Simulation summary

CrTaSe4 (space group Cmmm, orthorhombic) was studied in PBEsol, where its magnetic moment per atom equals 0.47 μ_B/atom.

VNbS4 (space group Cmmm) (at 2 GPa) was studied in PBEsol, where its lattice parameter a equals 8.175 Å, its unit cell dimension b equals 8.235 Å, its cell length c equals 3.195 Å, its volumetric mass density equals 4.202 g/cm^3, its mean NN distance equals 2.318 Å and its shortest Nb–neighbor distance in the first coordination shell equals 2.390 Å.

A freestanding sheet of InBr3 was studied in HSE06@PBE, where its VBM depth below vacuum equals 8.16 eV.

TaNbO5 (space group Pm) (+2% uniaxial strain along [001]) was studied in LDA (remark: doubtful), where its CBM effective mass equals 0.64 m_e.

Within HSE06, a freestanding sheet of BiSb3Se2Te4 is found to have a calculated lowest direct band-gap energy E_dir of 1.341 eV.

Within LDA, face-centered cubic Au is found to have a mean density of states in a window of roughly ±0.2 eV centred on E_F of 0.281 states/eV per atom, an average Fermi velocity of 13.43 10⁵ m/s, a VRH shear modulus G of 26.43 GPa, an isotropic Young's modulus in the Voigt–Reuss–Hill (VRH) scheme of 75.86 GPa, a C11 of 213.4 GPa and a C12 of 184.5 GPa. As measured, Au (Fm-3m) has a shear modulus of 28 GPa (fcc, polycrystal), a Young's modulus of 82.7 GPa (298 K), a C11 of 192.5 GPa (single crystal, 300 K) and a C12 of 157 GPa (fcc, single crystal, 298 K).

Within GFN1-xTB (tight binding), zinc-blende SiGe (space group F-43m) is found to have a calculated lowest direct band-gap energy E_dir of 1.857 eV.

Within MACE-MPA-0 (machine-learned potential), Ti4FeIr2Ni (space group R-3m, rhombohedral) is found to have a VRH shear modulus G of 43.21 GPa, an isotropic Young's modulus in the Voigt–Reuss–Hill (VRH) scheme of 119.9 GPa, a C11 of 261.7 GPa, a C12 of 152.3 GPa, a C13 of 122.5 GPa and a C33 of 288.1 GPa.

Within LDA, SnCuO2 (space group P4mm) (remark: without LO-TO splitting) is found to have a highest-frequency Γ mode without LO–TO splitting of 564 1/cm.

MoSeTe (space group R3m) (+2.4% biaxial strain in the (0001) plane, other dimensions held) was studied in PET-OMat-S+D3(BJ) (machine-learned potential) (remark: without LO-TO splitting), where its highest-frequency Γ mode without LO–TO splitting equals 309 1/cm.

TaNbVC2 (space group R3m) (+1.5% uniaxial strain along [0001]) was studied in PBE, where its mean density of states in a window of roughly ±0.2 eV centred on E_F equals 0.415 states/eV per atom, its E(ε) − E(0) equals 3.070 meV/atom and its uniaxial stress (tension positive) equals 5.301 GPa.

Within r²SCAN+D3(BJ), Zn3CTe (space group Pmmm) (at 4 GPa) is found to have a mean density of states in a window of roughly ±0.2 eV centred on E_F of 0.197 states/eV per atom.

HfZr2TiSe8 (space group P-4m2) was studied in r2SCAN, where its CBM effective mass equals 0.20 m_e.

Within r2SCAN, InLaNb2O7 (space group I-4m2, tetragonal) is found to have a CBM effective mass of 0.55 m_e.

Within PBE, ordered PbHf0.5Ti0.5O3 (space group P4mm, tetragonal) is found to have a volumetric mass density of 8.853 g/cm^3, a mean NN distance of 2.078 Å, a lattice parameter a of 4.029 Å and a cell length c of 8.513 Å.

Within B3LYP, ordered W0.5Mo0.5Se2 (space group P-6m2, hexagonal) is found to have a calculated VBM–CBM gap of 1.73 eV. As measured, W0.5Mo0.5Se2 (monolayer, P63/mmc) has an optical gap of 1.63 eV (monolayer, 12 K, photoluminescence).

Within PBEsol, ordered Sn0.5Ge0.5Se2 (space group P21/c, monoclinic) is found to have a shortest Ge–neighbor distance in the first coordination shell of 2.766 Å and a distance from Ge to its farthest first-shell neighbor of 2.795 Å.

Within rigid-ion Morse (force field), MgCaO2 (space group R-3m) (-1% biaxial strain in the (11-20) plane) is found to have an E(ε) − E(0) of 1.699 meV/atom and an average in-plane stress (tensile positive) of -2.376 GPa.

Within PBE, ordered PbZr0.5Ti0.5O3 (space group P4/mmm, tetragonal) (on the lattice of Ca2ZrTiO6) is found to have a mean NN distance of 2.132 Å and an avg. NN distance at the Pb site (12 neighbors) of 2.844 Å.

ordered Mg0.75Zn0.25O (space group R-3m, rhombohedral) (at 6 GPa) was studied in PBEsol, where its lattice parameter a equals 2.958 Å, its cell length c equals 28.90 Å, its volumetric mass density equals 4.601 g/cm^3 and its mean NN distance equals 2.082 Å.

Within PBEsol, PtCoO2 (space group R-3m, rhombohedral) is found to have a mean density of states in a window of roughly ±0.2 eV centred on E_F of 0.200 states/eV per atom.

Within PBEsol, NiAs-type CoS (space group P63/mmc) (remark: without LO-TO splitting) is found to have a highest-frequency Γ mode without LO–TO splitting of 320 1/cm.

PdPtCo2O4 (space group C2/m, monoclinic) (+2% biaxial strain in the (010) plane) was studied in LDA, where its lattice parameter a equals 12.05 Å, its unit cell dimension b equals 2.738 Å, its cell length c equals 4.910 Å, its volumetric mass density equals 10.01 g/cm^3, its mean NN distance equals 1.907 Å and its shortest Co–neighbor distance in the first coordination shell equals 1.869 Å.

MgGeO3 ilmenite was studied in PBE0@PBE, where its calculated lowest direct band-gap energy E_dir equals 6.572 eV. When MgGeO3 (Pbca) is measured, the optical gap is 5.68 eV (polycrystal, 295 K, diffuse reflectance).